Computed values

| Formula | Symmetry | Case | Functional | Remark | Calculated band gap Eg [eV] | lab value |
|---|---|---|---|---|---|---|
| sodium aluminum arsenide (Na₂Al₂As₃) | No. 14 | -2.4% biaxial strain in the (010) plane | LDA | - | 1.1 | - |
| intermetallic MgPt₂Al | No. 123 | +1% uniaxial strain along [001] | sX-LDA | - | 0.0 | - |
| RuAl2 | Fddd | - | optB88-vdW | doubtful: the gap is so narrow that the bands may be crossed or inverted | 0.1 | band gap 0.3 eV (polycrystal, 95% dense, Arrhenius fit of resistivity above 500 K) |
| Lu3NbO7 | Pnma | - | HSE12 | - | 4.9 | Lu3NbO7 (alloy, Fm-3m): band gap 3.8 eV (absorption edge in optical transmission) |
| intermetallic PtCu₅Al₄ | No. 156 | -3.6% biaxial strain in the (0001) plane | r²SCAN+D3(BJ)-ATM+SOC | - | 0.0 | - |
| Cr4Mg | I4/m | on the lattice of Cr4Al | PBEsol | - | 0.0 | - |
| thallium platinum bismuth oxide (TlPtBiO₆) | No. 149 | - | PBEsol | - | 0.0 | - |
| chromium monoboride | No. 63 | - | PBEsol+DMFT | - | 0.0 | band gap 0 eV (orthorhombic, Bf type, metallic, no gap) |